At the PBE+D3(BJ) level, the (110) surface of Li (space group Im-3m) (7.3 Å film) shows a workfunction of 3.57 eV. Experiment gives Li (Im-3m) a work function of 2.87 eV. At the PBE level, the (0001) surface of TaGe2 (space group P6222) (9.0 Å film) shows a workfunction of 4.30 eV. According to revPBE, trigonal Te(101̄1) (space group P3₂21, #154) (thickness t = 8.5 Å) has a workfunction of 4.52 eV. Measurements on Te (hexagonal, P3121) find a work function of 4.95 eV. At the PBE level, ScBN₂(001) (space group C2/m, #12) (thickness t = 9.9 Å) shows a workfunction of 4.31 eV. At the PBEsol level, a (100) film of InAg (approximately 7 Å thick, indexed in the unit cell of the ordered structure) shows a workfunction of 4.28 eV. At the PBEsol level, As at the Se position (As_Se) in a sheet of Ga₂AlIn₃S₃Se₃ (sublattice concentration 1/9) (remark: doubtful) shows a workfunction of 5.29 eV. At the PBEsol level, ordered Zr₀.₅Ti₀.₅Si₂(010) (space group Amm2, #38) (thickness t = 3.6 Å) shows a workfunction of 4.37 eV. According to r2SCAN, PdPtSi₂(010) (space group Pmc2₁, #26) (thickness t = 18.0 Å) has a workfunction of 4.81 eV. According to r2SCAN+rVV10, ordered W₀.₅Mo₀.₅N(112̄0) (space group P6̄m2, #187) (thickness t = 7.1 Å) has a workfunction of 4.54 eV. According to PBEsol, Br substituting for Se in a sheet of WSe2 (1 in 24) (remark: doubtful: the k-mesh, or the interpolation on it, may be too coarse) has a workfunction of 3.69 eV. According to LDA, a (100) film of ordered PtGe₀.₅Si₀.₅ (film thickness ca. 8 Å, Miller indices {110} in the underlying tetragonal lattice, Ti substitution at the outermost Ge positions) has a workfunction of 4.70 eV. According to PBE, Ta₃Ge₂Si₄(001) (space group C2, #5) (thickness t = 13.3 Å) has a workfunction of 4.30 eV. At the LDA level, a sheet of GeBi₂I₂ (space group R3̄m, #166) (1L nanosheet) shows a workfunction of 5.02 eV. At the LDA level, a sheet of C (space group R3̄m, #166) (3 layers thick) shows a workfunction of 4.52 eV. When C (graphene, P63/mmc) is measured, the work function is 4.31 eV (monolayer, film, 300 K, scanning Kelvin probe microscopy with gold-calibrated tip). At the PBEsol level, the (11-20) surface of PtPb (space group P63/mmc) (8.6 Å film) shows a workfunction of 4.37 eV. According to PBE, Ti₃CN₂(101̄0) (space group P3̄m1, #164) (thickness t = 10.5 Å) has a workfunction of 3.85 eV.